Experiment gives InGaO3 (β-Ga2O3 type, C2/m) a band gap of 3.3 eV (approximate). Calculations on rhombohedral InGaO₃ (space group R3c) with PBE yield a computed direct band gap of 1.518 eV.
With PBEsol, we obtain for rhombohedral MgInAlO₄ (space group R3m) (+1.5% strain applied along the [0001] axis) an average volume per atom of 11.3 Å³/atom.
With HSE06@PBE, we obtain for a two-dimensional structure of SnSe (same cell size and shape as GeSe) a computed band-gap energy of 1.36 eV.
Calculations on trigonal Cd₃SeTe₂ (space group P-3m1) with PBEsol yield an E_f of -0.31 eV/atom.
With SevenNet-0 (machine-learned potential), we obtain for Ge4N4OS (space group Cm) (+1% uniaxial strain along [010]) an average volume per atom of 15.1 Å³/atom.
With PBE, we obtain for monoclinic HfSnPt₂S₈ (space group C2/m) an average volume per atom of 22.3 Å³/atom.
With MACE-MPA-0 (machine-learned potential), we obtain for Al2PSb (space group P-4m2) a c44 of 44.76 GPa, a ν_VRH of 0.294, an empirically predicted hardness HV of 5.202 GPa, an isotropic aggregate VP of 5.832 km s⁻¹, a transverse sound velocity vt of the polycrystalline aggregate of 3.152 km s⁻¹ and a Debye temperature from elastic wave velocities of 359.4 K.
Calculations on orthorhombic WAl₃N₂ (space group Imm2) with r2SCAN yield a N(E) within ~0.2 eV of EF of 0.395 states/eV per atom.
Calculations on Al5Sb3As2 (space group I-4m2) with LAK yield a harmonic mean of the directional hole effective masses of 0.241 mₑ.
When MnCo2Ge (Fm-3m) is measured, the ordered moment is 3.25 μB (for Mn, XMCD). With r2SCAN, we obtain for MnCo2Ge (space group Fm-3m) a N(E) within ~0.2 eV of EF of 0.313 states/eV per atom, a ⟨vF⟩ of 5.553 10⁵ m/s, a spin polarisation in the vicinity of the Fermi level of 78.02 % and a highest spin magnetic moment among all atomic sites of 3.255 Bohr magnetons.
With PBE, we obtain for orthorhombic MnSe (space group Cmc2₁) a highest spin magnetic moment among all atomic sites of 4.463 Bohr magnetons.
Calculations on rhombohedral InSc₅N₆ (space group R3) (same cell size and shape as InGa₅N₆) with PBEsol yield a conduction-band effective mass of 1.36 mₑ.